Simulation summary

Cs5SiBiAs2 (Pnma) by Boltzmann equation in r²SCAN => share of the lattice thermal conductivity that is tunnelling between modes at 300 K by the Boltzmann equation in r2SCAN 49.23 %, ratio of the best direction's lattice thermal conductivity to the worst's at 300 K by the Boltzmann equation in r2SCAN 1.88, lattice thermal conductivity in its worst direction at 300 K by the Boltzmann equation in r2SCAN 0.15 W/(m K), mean width of the phonons, as a share of their frequency, at 300 K by the Boltzmann equation in r2SCAN 5.95 %, mean lattice thermal conductivity in r2SCAN at 300 K 0.21 W/(m K)
HfNiSi (P-62m) by Boltzmann equation in r²SCAN => share of the lattice thermal conductivity that is tunnelling between modes at 300 K by the Boltzmann equation in r2SCAN 1.47 %, mean width of the phonons, as a share of their frequency, at 300 K by the Boltzmann equation in r2SCAN 1.36 %
Bi₂AlCs₃ (#14) by Boltzmann equation in r²SCAN+rVV10 => share of the lattice thermal conductivity that is tunnelling between modes at 300 K by the Boltzmann equation in r2SCAN 57.70 %, ratio of the best direction's lattice thermal conductivity to the worst's at 300 K by the Boltzmann equation in r2SCAN 1.23, lattice thermal conductivity in its worst direction at 300 K by the Boltzmann equation in r2SCAN 0.16 W/(m K), mean width of the phonons, as a share of their frequency, at 300 K by the Boltzmann equation in r2SCAN 6.38 %, mean lattice thermal conductivity in r2SCAN with dispersion forces at 300 K 0.17 W/(m K)
tetragonal magnesium dihydride by Boltzmann equation in r²SCAN => share of the lattice thermal conductivity that is tunnelling between modes at 300 K by the Boltzmann equation in r2SCAN 0.38 %, ratio of the best direction's lattice thermal conductivity to the worst's at 300 K by the Boltzmann equation in r2SCAN 1.46, lattice thermal conductivity in its worst direction at 300 K by the Boltzmann equation in r2SCAN 32.58 W/(m K), mean width of the phonons, as a share of their frequency, at 300 K by the Boltzmann equation in r2SCAN 0.92 %, mean lattice thermal conductivity in r2SCAN at 300 K 37.6 W/(m K)
WSe₂ (tungsten(IV) selenide) (#194) by Boltzmann equation in r²SCAN+rVV10 (remark: relaxed again to a volume 9% larger than its try's) => share of the lattice thermal conductivity that is tunnelling between modes at 300 K by the Boltzmann equation in r2SCAN 0.08 %, ratio of the best direction's lattice thermal conductivity to the worst's at 300 K by the Boltzmann equation in r2SCAN 21.54, lattice thermal conductivity in its worst direction at 300 K by the Boltzmann equation in r2SCAN 2.67 W/(m K), mean width of the phonons, as a share of their frequency, at 300 K by the Boltzmann equation in r2SCAN 0.21 %, mean lattice thermal conductivity in r2SCAN with dispersion forces at 300 K 39.3 W/(m K); vs observed: thermal conductivity = 40 W/(m K) (in the basal plane, 295 K, time-domain thermoreflectance)
CdCu₂GeTe₃S (#8) by Boltzmann equation in r²SCAN+rVV10 => share of the lattice thermal conductivity that is tunnelling between modes at 300 K by the Boltzmann equation in r2SCAN 1.74 %, ratio of the best direction's lattice thermal conductivity to the worst's at 300 K by the Boltzmann equation in r2SCAN 1.27, lattice thermal conductivity in its worst direction at 300 K by the Boltzmann equation in r2SCAN 3.40 W/(m K), mean width of the phonons, as a share of their frequency, at 300 K by the Boltzmann equation in r2SCAN 2.01 %, mean lattice thermal conductivity in r2SCAN with dispersion forces at 300 K 3.9 W/(m K)
BiRbCs₂Te₃ (#62) by Boltzmann equation in r²SCAN+rVV10 => share of the lattice thermal conductivity that is tunnelling between modes at 300 K by the Boltzmann equation in r2SCAN 45.00 %, ratio of the best direction's lattice thermal conductivity to the worst's at 300 K by the Boltzmann equation in r2SCAN 1.54, lattice thermal conductivity in its worst direction at 300 K by the Boltzmann equation in r2SCAN 0.18 W/(m K), mean width of the phonons, as a share of their frequency, at 300 K by the Boltzmann equation in r2SCAN 7.60 %, mean lattice thermal conductivity in r2SCAN with dispersion forces at 300 K 0.24 W/(m K)
Al₂Au₂SrBa₂O₅ (#1) by Boltzmann equation in r²SCAN => share of the lattice thermal conductivity that is tunnelling between modes at 300 K by the Boltzmann equation in r2SCAN 30.00 %, ratio of the best direction's lattice thermal conductivity to the worst's at 300 K by the Boltzmann equation in r2SCAN 1.07, lattice thermal conductivity in its worst direction at 300 K by the Boltzmann equation in r2SCAN 0.88 W/(m K), mean width of the phonons, as a share of their frequency, in r2SCAN at 300 K 2.7 %, mean lattice thermal conductivity at 300 K by the Boltzmann equation in r2SCAN 0.91 W/(m K)
Zn3Sn2P4Te (Cmc21) by Boltzmann equation in r²SCAN+rVV10 => share of the lattice thermal conductivity that is tunnelling between modes at 300 K by the Boltzmann equation in r2SCAN 1.00 %, mean width of the phonons, as a share of their frequency, at 300 K by the Boltzmann equation in r2SCAN 0.40 %
LaOS (Cmce) by Boltzmann equation in r²SCAN => share of the lattice thermal conductivity that is tunnelling between modes at 300 K by the Boltzmann equation in r2SCAN 4.37 %, ratio of the best direction's lattice thermal conductivity to the worst's at 300 K by the Boltzmann equation in r2SCAN 1.84, lattice thermal conductivity in its worst direction at 300 K by the Boltzmann equation in r2SCAN 3.84 W/(m K), mean width of the phonons, as a share of their frequency, at 300 K by the Boltzmann equation in r2SCAN 2.03 %, mean lattice thermal conductivity at 300 K by the Boltzmann equation in r2SCAN 5.94 W/(m K)
In₃AsSe₆ (#2) by Boltzmann equation in r²SCAN+rVV10 => share of the lattice thermal conductivity that is tunnelling between modes at 300 K by the Boltzmann equation in r2SCAN 19.62 %, ratio of the best direction's lattice thermal conductivity to the worst's at 300 K by the Boltzmann equation in r2SCAN 2.30, lattice thermal conductivity in its worst direction at 300 K by the Boltzmann equation in r2SCAN 0.58 W/(m K), mean width of the phonons, as a share of their frequency, at 300 K by the Boltzmann equation in r2SCAN 3.72 %, mean lattice thermal conductivity at 300 K by the Boltzmann equation in r2SCAN 0.91 W/(m K)
Cd₃Ag₆Sb₄Se₉S₃ (#146) by Boltzmann equation in r²SCAN => share of the lattice thermal conductivity that is tunnelling between modes at 300 K by the Boltzmann equation in r2SCAN 40.64 %, ratio of the best direction's lattice thermal conductivity to the worst's at 300 K by the Boltzmann equation in r2SCAN 1.01, lattice thermal conductivity in its worst direction at 300 K by the Boltzmann equation in r2SCAN 0.36 W/(m K), mean width of the phonons, as a share of their frequency, at 300 K by the Boltzmann equation in r2SCAN 7.36 %, mean lattice thermal conductivity in r2SCAN at 300 K 0.37 W/(m K)